Simulation summary

Compound  Symmetry  Case  Functional  Remark  Result  expt.
rhombohedral lithium titanium iridium boride (Li3Ti2Ir3B)  R3m  -  PET-OMat-S (machine-learned potential)  -  Hill-averaged shear modulus G_H 56.63 GPa; Young's modulus (Voigt–Reuss–Hill average) 149.8 GPa; elastic stiffness coefficient c11 289.5 GPa; elastic stiffness coefficient c12 102.0 GPa; elastic stiffness coefficient c13 78.33 GPa; elastic stiffness coefficient c33 199.1 GPa  -
tetragonal hafnium titanate  I-4m2  +2.4% (001) biaxial strain, out-of-plane dimension fixed  GW (G0W0@PBE)  -  calculated energy band gap 3.84 eV  HfTiO4 (orthorhombic, Pbcn): optical gap 3.42 eV (film, annealed, indirect allowed transition, XPS Hf:Ti 0.38:0.62, optical absorption)
tetragonal WGeSi  I4mm  -  LAK  -  formation energy per atom 0.03 eV/atom  -
orthorhombic indium gallium telluride (InGaTe2)  I222  (010) in-plane biaxial strain of -1%  PBE  -  lattice constant a 6.936 Å; b 8.465 Å; lattice parameter c 8.405 Å; ρ_calc 5.919 g/cm³; mean nearest-neighbour distance 2.905 Å; minimum first-shell coordination distance d_min of Ga 2.692 Å  -
monoclinic YInO2Se  P2/m  P = 10 GPa  PBEsol  -  mean atomic volume 16.6 Å3/atom  -
monoclinic tungsten molybdenum oxide (WMoO6)  Pm  +2.4% axial strain in the [010] direction  PBE0@PBE  -  calculated energy band gap 3.46 eV  -
rhombohedral silver aluminium telluride  R-3m  -  PBE  -  mean atomic volume 25.1 Å3/atom  AgAlTe2 (I-42d): volume 29.31 Å³/atom (diffraction)
tungsten disulphide  -  two-dimensional (2D) nanosheet, -1% in-plane biaxial strain  PBE  -  calculated lowest direct bandgap 1.957 eV  -
Sr2TiPbO6  P4/mmm  -  MACE-MPA-0 (machine-learned potential)  -  bulk modulus B 131 GPa  -
Na3BaLuSe4  P-43m  -  HSE06@PBE  -  calculated energy band gap 3.25 eV  -
monoclinic lanthanum scandium aluminum oxide (La2ScAlO6)  C2/m  (100) in-plane biaxial strain of -1.5%  r2SCAN  -  calculated lowest direct bandgap 4.719 eV  -
trigonal magnesium zinc oxide (MgZnO2)  P3m1  (0001) in-plane biaxial strain of +1.5%  rigid-ion Morse (force field)  -  strain energy per atom 2.171 meV per atom; ⟨σ_∥⟩ (tension positive) 1.795 GPa  -
hexagonal RhSn intermetallic  P63/mmc  using the PtSn cell parameters  r2SCAN  -  DOS at the Fermi level 0.442 states/eV per atom; mean Fermi speed 6.985 10⁵ m/s  -
tetragonal In2PAs  P-4m2  -  HSE06  -  calculated energy band gap 0.73 eV  -
orthorhombic mercury cobalt vanadium oxide (HgCoVO4)  Cmcm  -  PBE+U  -  maximum atom-resolved spin moment 2.740 μB  -
CsMnW2O8  P-1  -  PBE+U  -  total magnetic moment per atom 0.00 μ_B/atom  -
monoclinic indium copper oxide (InCu7O4)  C2/m  +3.6% (001) biaxial strain, out-of-plane dimension fixed  PBE  doubtful  m_e* 0.55 m_e  -
K2Na3Ag3Se4  Cm  -1% biaxial strain in the (001) plane  PET-OMat-S+D3(BJ) (machine-learned potential)  -  mean atomic volume 26.3 Å3/atom  -
tetragonal AgCuSn intermetallic  I4/mmm  -2.4% axial strain in the [110] direction  PBE  -  DOS within ~0.2 eV of E_F 0.316 states/eV per atom; strain energy per atom 2.421 meV per atom; uniaxial normal stress (compression negative) -1.692 GPa  -
tetragonal MgScSe2I  I-4m2  -  PET-MAD-S 1.6 (machine-learned potential)  -  mean atomic volume 29.6 Å3/atom  -
BaIn2  P4/nmm  -4.5% uniaxial strain along [110], other dimensions held  PBEsol  without LO-TO splitting  highest Γ-point phonon frequency 140 cm-1  -
tetragonal lanthanum palladium germanide (LaPd2Ge2)  I4/mmm  P = 8 GPa  LDA  -  DOS within ~0.2 eV of E_F 0.530 states/eV per atom  -
rhombohedral scandium indium aluminum oxide (ScIn2AlO6)  R3  (0001) in-plane biaxial strain of -1.2%  PBEsol  -  calculated energy band gap 2.95 eV  -
orthorhombic potassium thallium manganese oxide (KTlMnO2)  Ama2  -  PBE+U  -  maximum atom-resolved spin moment 4.460 μB  -